Calculated properties

r2SCAN+U and HSE06 gives Cu2NiO4 in C2/c a low-frequency dielectric constant of 13. DFT (r2SCAN) predicts that KLa2NbO6 in C2/m has a low-frequency dielectric constant of 15. DFT (r2SCAN) predicts that tetragonal ZnPt(CN)4 in P42/mcm has a low-frequency dielectric constant of 3. r2SCAN+U and PBEsol+U predicts that monoclinic V4O9 in C2/m has a low-frequency dielectric constant of 9. r2SCAN+U and HSE06 gives B1 MnO a low-frequency dielectric constant of 21. In the lab, it shows a static permittivity of 18.1. DFT (r2SCAN) predicts that Ca(AsF6)F in P-1 has a low-frequency dielectric constant of 6. r2SCAN and r2SCAN+rVV10 gives hexagonal Ag2Bi2Al2S3Cl8 in P-62c a low-frequency dielectric constant of 9. r2SCAN and r2SCAN+rVV10 predicts that tetragonal MgBeTe2 in I-42d has a low-frequency dielectric constant of 8. DFT (r2SCAN) predicts that orthorhombic LaZn3As3 in Pnma has a low-frequency dielectric constant of 31. DFT (r2SCAN) predicts that Hf2FePtSb2 in I-42d has a low-frequency dielectric constant of 26. r2SCAN+U and HSE06 predicts that BaV2O5 in Pmmn has a low-frequency dielectric constant of 10. r2SCAN and r2SCAN+rVV10 gives rocksalt SrTe a low-frequency dielectric constant of 10. DFT (r2SCAN) gives monoclinic ThB4O8 in C2/c a low-frequency dielectric constant of 13. DFT (r2SCAN) gives NZP-type BaTi4(PO4)6 a low-frequency dielectric constant of 15. DFT (r2SCAN) gives Ruddlesden-Popper SrSm2Al2O7 a low-frequency dielectric constant of 19. Experimentally, SrSm2Al2O7 (alloy, I4/mmm) has a static permittivity of 21.3 (microwave dielectric measurement). DFT (r2SCAN) gives rhombohedral Ba3WO6 in R-3 a low-frequency dielectric constant of 17. r2SCAN+U and HSE06 predicts that brownmillerite-type Sr2Fe2O5 in Ima2 has a low-frequency dielectric constant of 18. r2SCAN and r2SCAN+rVV10 gives tetragonal Sr5Bi2O2 in P4/mmm a low-frequency dielectric constant of 18. r2SCAN and HSE06 predicts that AgRuF6 in R-3 has a low-frequency dielectric constant of 5. r2SCAN+U+rVV10 and HSE06 gives α-CrF4 a low-frequency dielectric constant of 5. r2SCAN and r2SCAN+rVV10 gives tetragonal Al2Te5 in I4/m a low-frequency dielectric constant of 19. r2SCAN+U+rVV10 and HSE06 gives MnF4 in P21/c a low-frequency dielectric constant of 5. r2SCAN and r2SCAN+rVV10 predicts that monoclinic Sb3AsSe6 in P21/m has a low-frequency dielectric constant of 51. r2SCAN and r2SCAN+rVV10 predicts that rhombohedral HgAsP in R3m has a low-frequency dielectric constant of 14.